DFT results

DFT-PBEsol run on WC-type niobium mononitride (space group P-6m2) finished: bulk modulus = 338 GPa [lab value: NbN (hexagonal epsilon-NbN, P63/mmc): bulk modulus 360 GPa (powder, synchrotron XRD in diamond-anvil cell)]
DFT-r2SCAN run on monoclinic Gd3Te4 (space group C2/m) finished: bulk modulus = 36 GPa
DFT-r2SCAN run on monoclinic ScZr4Te2Se6 (space group C2/m) finished: bulk modulus = 53 GPa
r2SCAN+rVV10 run on monoclinic zirconium trichloride (ZrCl3) (space group C2/m) finished: bulk modulus = 21 GPa
DFT-r2SCAN run on orthorhombic CaNi2Hg (space group Pmma) finished: bulk modulus = 78 GPa
DFT-r2SCAN run on cubic CdRh2O4 (space group Fd-3m) finished: bulk modulus = 189 GPa
DFT-r2SCAN run on orthorhombic AgSbS (space group Pnma) finished: bulk modulus = 46 GPa
DFT-r2SCAN run on monoclinic Ti4NbTe8 (space group C2/m) finished: bulk modulus = 48 GPa
r2SCAN+rVV10 run on orthorhombic gadolinium scandate (GdScO3) (space group Pnma) finished: bulk modulus = 182 GPa
DFT-r2SCAN run on rhombohedral Hf3FeCo8 (space group R3m) finished: bulk modulus = 185 GPa
r2SCAN+rVV10 run on monoclinic TlIn2I3 (space group P21/m) finished: bulk modulus = 19 GPa
r2SCAN+rVV10 run on tetragonal Nb3Se2 (space group I4/mmm) finished: bulk modulus = 77 GPa
r2SCAN+rVV10 run on Zr5Ga3 (space group P63/mcm) finished: bulk modulus = 115 GPa
DFT-r2SCAN run on monoclinic Tc2P3 (space group C2/m) finished: bulk modulus = 195 GPa
DFT-r2SCAN run on orthorhombic Tb2Zn2Ga3 (space group Cmcm) finished: bulk modulus = 85 GPa
r2SCAN+rVV10 run on FeCd15Sn16As24P8 (space group P1) finished: bulk modulus = 60 GPa
DFT-r2SCAN run on calcium ferrite-type magnesium aluminum oxide finished: bulk modulus = 216 GPa [lab value: bulk modulus 213 GPa (calcium ferrite type, equation-of-state fit, K' fixed to 4)]
DFT-r2SCAN run on rhombohedral Sr4HfO6 (space group R-3c) finished: bulk modulus = 97 GPa
r2SCAN+rVV10 run on matteuccite (NaHSO4·H2O) finished: bulk modulus = 32 GPa
r2SCAN+U run on Sr2CoSi2O7 (space group P-421m) finished: bulk modulus = 96 GPa
DFT-r2SCAN run on rhombohedral CsHf2(AsO4)3 (space group R-3c) finished: bulk modulus = 94 GPa
r2SCAN+U+rVV10 run on trigonal Mn2GeI6 (space group P-31m) finished: bulk modulus = 19 GPa
r2SCAN+rVV10 run on tetragonal RhSn2 (space group I4/mcm) finished: bulk modulus = 128 GPa
DFT-r2SCAN run on hexagonal Cr4GaAlC2 (space group P-6m2) finished: bulk modulus = 166 GPa
DFT-r2SCAN run on orthorhombic W15CrRh48 (space group Fmm2) finished: bulk modulus = 306 GPa
r2SCAN+rVV10 run on orthorhombic Nd3S2I5 (space group Pnma) finished: bulk modulus = 34 GPa
DFT-r2SCAN run on hexagonal VCrCo6 (space group P-6m2) finished: bulk modulus = 179 GPa
r2SCAN+rVV10 run on rhombohedral PbBi6Te10 (space group R-3m) finished: bulk modulus = 31 GPa
DFT-r2SCAN run on trigonal Sc2V4O9 (space group P-3c1) finished: bulk modulus = 204 GPa
DFT-r2SCAN run on Hf2C (space group P-3m1) finished: bulk modulus = 147 GPa
DFT-r2SCAN run on orthorhombic Y2PtS (space group Cmcm) finished: bulk modulus = 99 GPa
DFT-PBEsol run on Y6Co2In (space group Immm) finished: bulk modulus = 61 GPa